Formula; Symmetry; System; Method; Remark; Result; experiment
rocksalt LaSe(0 0 1) slab; Fm3̄m, no. 225; 9.2 Å thick layer; PBEsol; -; work function 2.4 eV; -
WTaN₂; P6̄m2, no. 187; -; rev-vdW-DF2; -; density of states within about 0.4 eV of the Fermi level 0.391 states/eV per atom; -
wurtzite AlN(101̄0) slab; -; 8.0 Å thick layer; PBE; -; electron affinity 3.0 eV; AlN (P63mc): electron affinity = 1.9 eV
ordered Ga₀.₆Al₀.₄As; R3m, no. 160; -; MACE-MPA-0+D3(BJ) (machine-learned potential); -; formation energy -0.4 eV per atom; -
Ga2SeS; P63mc; sheet, 2 layers; LDA; doubtful; ionization energy 5.4 eV; -
CaHfIrZn; F4̄3m, no. 216; neutral Zn antisite on the Hf site (Zn_{Hf}), cell size N_atoms = 32; PBEsol; -; "mean outward shift of the defect site's first shell of neighbours 0.087 Å; largest shift of a host atom 0.150 Å"; -
CuPt-ordered InAlP2; R3m; (11-20) surface, 8.1 Å film; PBE+D3; -; computed band gap 1.5 eV; In0.5Al0.5P (zincblende random alloy, F-43m): smallest direct gap = 2.6 eV (film, low-temperature optical absorption)
KO₃Br; -; slab model of the (112̄0) surface, ≈12 Å thick, O → S substitution at the outermost O sites; PBEsol+D3; -; electron affinity 3.1 eV; -
Mn2Fe3; Fmmm; (001) surface, 9.9 Å film; MEAM (force field); -; surface energy 2.3 J/m²; -
YScSiO5; C2; -; HSE06+D3(BJ)-ATM; -; "computed widest gap near the Fermi level 6.446 eV; computed gap between filled and empty levels 6.446 eV"; -
CdBiO₂Cl; P2₁/m, no. 11; -; PBE+D3; -; computed band gap 2.9 eV; -
HfPtS₂Te₂; Pm, no. 6; -; LDA; -; density of states within about 0.2 eV of the Fermi level 0.199 states/eV per atom; -
GeSi2N4; P21/m; (010) surface, 7.4 Å film; HSE06@PBE; -; electron affinity 4.4 eV; -
ZnAlInSe4; I-4; neutral Al vacancy, 35-atom cell, from the pure elements; r2SCAN+rVV10; doubtful: it includes the strain energy of another functional's geometry; formation energy 5.5 eV; -
CSi₇; R3m, no. 160; -; PET-OMat-S (machine-learned potential); -; volume 18 Å³ per atom; -
Sr₂ZnP₂; C2/c, no. 15; Si at the P position (Si_{P}), 1 of 12 replaced; PBE; -; "net spin moment of the cell 0.947 μB; largest spin moment on one atom 0.149 μB"; -
Cd₂ZrO₄; Fd3̄m, no. 227; neutral O vacancy (V_{O}), cell size N_atoms = 28; PBE; -; "mean outward shift of the defect site's first shell of neighbours -0.099 Å; largest shift of a host atom 0.236 Å"; -
ordered Cd₀.₅Hg₀.₅S₀.₅Te₀.₅(112̄0) slab; P3m1, no. 156; 6.5 Å thick layer; PBE; doubtful: it includes the strain energy of another functional's geometry; surface energy 0.1 J/m²; -
ordered ZnSe₀.₅Te₀.₅(112̄0) slab; P3m1, no. 156; 6.2 Å thick layer; PBEsol; -; ionization energy 5.6 eV; -
IrMoO₅; Amm2, no. 38; neutral O vacancy (V_{O}) (next to 1 Ir and 2 Mo), cell size N_atoms = 28; r2SCAN; -; density of states within about 0.4 eV of the Fermi level 0.283 states/eV per atom; -
ordered NaTa₀.₅Nb₀.₅O₃; R3, no. 146; -; PBEsol; -; electron effective mass 0.65 electron masses; -
Hf₄C₃N; Pm3̄m, no. 221; Nb at the Hf position (Nb_{Hf}) (next to 6 C), 1 of 16 replaced; PBE; -; density of states within about 0.4 eV of the Fermi level 0.207 states/eV per atom; -
orthorhombic NiSi; Pnma, no. 62; -; PBE; -; "lattice constant a 5.197 Å; lattice constant b 3.341 Å; lattice constant c 5.631 Å"; a = 5.175, b = 3.332, c = 5.609 Å (diffraction, on the paper's own axes)
ZrSnSe4; C2/m; -; r2SCAN+rVV10; -; volume 26 Å³ per atom; -